Computed values

## hexagonal diamond Si (P63/mmc), (11-20) surface, 3.8 Å film, hydrogen-capped
HSE06 results
ionisation energy: 6.1 eV

## CdZnTe₂ (010) (Cm), film thickness 4.4 Å
HSE06@PBE results
ionisation energy: 5.8 eV

## Ge (P43212), (001) surface, 5.3 Å film, hydrogen-capped
HSE06@PBE results
ionisation energy: 5.6 eV

## Y₂GaInN₄ (11-20) (R-3m), film thickness 8.4 Å
r2SCAN results
ionisation energy: 3.9 eV

## silicon diselenide (SiSe₂) (I-42d), (110) facet, film thickness 10.0 Å
PBE0@PBE results
ionisation energy: 7.2 eV

## tellurium trioxide (TeO₃) (R-3c), (11-20) facet, film thickness 7.6 Å
PBE results
ionisation energy: 8.6 eV

## α-SnSe (Pnma), sheet, 2 layers
LDA results
ionisation energy: 4.6 eV
experiment: SnSe (orthorhombic (GeS-type, Pnma)): ionisation energy = 4.92 eV ((100) face, XPS secondary cut-off)

## cristobalite-type germanium dioxide (100) (P4₁2₁2), film thickness 5.0 Å
PBEsol+D3(BJ) results
ionisation energy: 8.4 eV

## orthorhombic tridymite (silica) (C222₁), (110) facet, film thickness 4.4 Å
HSE06@PBE results
ionisation energy: 9.7 eV
experiment: SiO2 (amorphous): ionisation energy = 9.4 eV

## Ag2Tl2AsCl (Pmn21), (100) surface, 4.6 Å film
PBEsol results
ionisation energy: 4.6 eV

## Ca4P2O (I4/mmm), (100) surface, 8.9 Å film
HSE06 results
ionisation energy: 3.2 eV

## α-gallium oxide (0001) (R-3c), film thickness 9.1 Å
PBE+D3 results
ionisation energy: 6.8 eV